| Compound | Symmetry | System | Method | Remark | Result | measured |
|---|---|---|---|---|---|---|
| zinc metasilicate | No. 12 | - | HSE06@PBE | - | computed bandgap 4.53 eV | - |
| CoFe | No. 166 | initialized in the CuPt-type phase | EAM (force field) | - | V/N 11.3 Å^3/atom | CoFe (Pm-3m): volume = 11.66 Å³/atom (diffraction) |
| Cd2PI | No. 156 | - | DFT (LDA) | doubtful: the gap is so narrow that the bands may be crossed or inverted | computed smallest valence-to-conduction band gap at the same k-point 0.128 eV | - |
| ZrTaTi2Si4 | Pmmm | - | DFT-r2SCAN | - | electronic density of states near the Fermi level (within about 0.2 eV) 0.505 states/eV per atom | - |
| ordered In0.25Ga0.75S | No. 156 | - | PBEsol+D3(BJ) | - | electron effective mass 0.17 m₀ | - |
| nickel monoantimonide | No. 225 | - | DFT-r2SCAN | - | electronic density of states near the Fermi level (within about 0.2 eV) 0.616 states/eV per atom; average Fermi velocity 9.167 10⁵ m/s; total-energy difference E − E_P63/mmc 299.7 meV atom⁻¹ | - |
| Hg2PbP2 | No. 115 | - | DFT (LDA) | - | V/N 22.2 Å^3/atom | - |
| InSbSeTe2 | - | freestanding sheet, strained +0.5% along both in-plane axes | LAK | doubtful | E_vac − E_CBM 4.72 eV | - |